{"formula": "ordered In₀.₂₅Al₀.₇₅N", "sg": "P3m1, No. 156", "xc": "GW (G₀W₀@PBEsol)", "calculated E_gap [eV]": 2.5}
{"formula": "tungsten(IV) sulfide", "sg": "P6₃/mmc, No. 194", "case": "biaxially strained by -3% in the (0001) plane", "xc": "PBE+D3(BJ)", "remark": "without LO-TO splitting", "maximum zone-center phonon frequency (no LO-TO splitting) [1/cm]": 450, "expt.": "WS2 (P63/mmc): highest zone-centre phonon 438 cm⁻¹ (at 300 K, by infrared reflectance, on a pressed pellet)"}
{"formula": "C₂HfSi", "sg": "P3m1, No. 156", "case": "P3m1 chemical order, 12% hetero-pairs", "xc": "optB88-vdW", "relative energy vs. the P3m1 ordering with 25% heteroatomic pairs [meV per atom]": -33.70}
{"formula": "ordered Hg₀.₅Zn₀.₅S", "sg": "R3m, No. 160", "xc": "DFT (PBE)", "atomic volume [Å³ per atom]": 23}
{"formula": "C₂K₂Pt", "sg": "P3̄m1, No. 164", "case": "biaxially strained by -1% in the (0001) plane", "xc": "DFT (PBE)", "total energy per atom referenced to zero strain [meV per atom]": 1.646, "average in-plane stress (σ_xx + σ_yy)/2 (tensile > 0) [GPa]": -0.579}
{"formula": "MoSe₃TaTe", "sg": "P3m1, No. 156", "xc": "PBE+D3(BJ)", "atomic volume [Å³ per atom]": 22}
{"formula": "bismuth selenide bromide", "sg": "Pnma, No. 62", "xc": "r²SCAN+D3(BJ)", "remark": "doubtful: the k-points may have missed a band edge, or a crossing of bands", "calculated E_gap [eV]": 1.8, "expt.": "optical gap 1.5 eV (light polarised E parallel to c)"}
{"formula": "ordered PdSe₁.₅S₀.₅", "sg": "P2₁, No. 4", "case": "biaxially strained by +0.75% in the (001) plane", "xc": "optB88-vdW", "electronic density of states near the Fermi level (within about 0.4 eV) [states/eV per atom]": 0.305}
{"formula": "α-trisilicon tetranitride", "case": "biaxially strained by -1% in the (0001) plane", "xc": "DFT (PBE)", "total energy per atom referenced to zero strain [meV per atom]": 3.274, "average in-plane stress (σ_xx + σ_yy)/2 (tensile > 0) [GPa]": -4.786}
{"formula": "As₂CuIn₃Se₂", "sg": "P4̄m2, No. 115", "case": "+3% strain applied along the [110] axis", "xc": "PET-MAD-S 1.6 (machine-learned potential)", "total energy per atom referenced to zero strain [meV per atom]": 2.938, "uniaxial stress (tension positive) [GPa]": 1.242}
{"formula": "In5Te3S2", "sg": "I4/mmm", "xc": "PET-MAD-S 1.6 (machine-learned potential)", "atomic volume [Å³ per atom]": 27}
{"formula": "Al₄As₄GaSb", "sg": "R3m, No. 160", "xc": "MACE-MPA-0 (machine-learned potential)", "formation enthalpy [eV/atom]": -0.4}